DFT results

* Mn2FeCo2Ni7 (#6): MACE-MPA-0 (machine-learned potential) bulk modulus 188 GPa
* Lu (P63/mmc), (0001) surface, 16.4 Å film: GGA-PBE surface energy 1.17 J/m²
* HfZrGe2Si2 (#22): GGA-PBEsol computed band gap 0.00 eV
* BiSbTe3 (#160), isolated sheet, thickness of 3 layers: PBE+D3 computed band gap 0.34 eV
* YFe2Si2 (#139): GGA-PBE (remark: doubtful: it includes the strain energy of another functional's geometry) formation energy -0.66 eV per atom
* HfTaSSe3 (Cm), sheet, 1 layer: r2SCAN+D3(BJ) (remark: doubtful) work function 5.01 eV
* Mg3ZnSi4O12 (C2): rigid-ion Morse (force field) shear modulus (Hill average) 57.10 GPa, Young's modulus (Hill average) 143.2 GPa, highest zone-centre vibration of the computed cell 1005 cm⁻¹, Poisson's ratio (Hill average) 0.254, longitudinal speed of sound in a polycrystal 7.226 km/s, transverse speed of sound in a polycrystal 4.148 km/s
* ordered W0.25Mo0.75Se2 (#187), neutral native Se interstitial (Se_i), 36-atom cell, chemical potentials of the pure elements: PET-OMat-S+D3(BJ) (machine-learned potential) formation energy 2.31 eV
* Hf4C3N (#221), neutral vacancy on the N sublattice (V_N), supercell size: 32 atoms: r²SCAN density of states within about 0.4 eV of the Fermi level 0.194 states/eV per atom
* Ag3PO4 (P-43n): GGA-PBEsol lattice constant a 5.972 Å, density 6.527 g/cm³, mean distance to the nearest neighbour 1.856 Å, mean distance from P to its 4 nearest neighbours 1.562 Å; vs experiment: a = 6.004 Å (cubic, X-ray diffraction), density = 6.37 g/cm³ (cubic, 298 K)
* rock salt LiCl (#225): GLLB-SC computed smallest direct gap 10.38 eV; vs experiment: band gap = 9.4 eV
* MoTe2 (#11), isolated sheet, thickness of 2 layers: GGA-PBE work function 4.39 eV; vs experiment: MoTe2 (1T' (monoclinic), P21/m): work function = 4.5 eV (film, UPS)
* ScAl3 (#123), substitutional Ge on the Al site (Ge_Al) (site 1 of 2), doped with 8.33% germanium and biaxially strained by -1.5% in the (001) plane: GGA-PBEsol density of states within about 0.4 eV of the Fermi level 0.349 states/eV per atom
* Ni2Cu3, (001) surface slab, roughly 12 Å in thickness, a {110} face of the cubic parent, outermost copper substituted with silver: GGA-PBEsol (remark: doubtful) density of states within about 0.2 eV of the Fermi level 0.817 states/eV per atom
* Ba2ZrPbO6 (#225), substitutional Sr on the Ba site (Sr_Ba), 1-in-8 replacement: r²SCAN (remark: doubtful: it includes the strain energy of another functional's geometry) substitution energy 0.28 eV
* ordered Mo0.25W0.75S2 (#44), neutral vacancy on the S sublattice (V_S) (site 4 of 4), 24-atom cell, chemical potentials of the pure elements: PBE+D3(BJ) formation energy 3.46 eV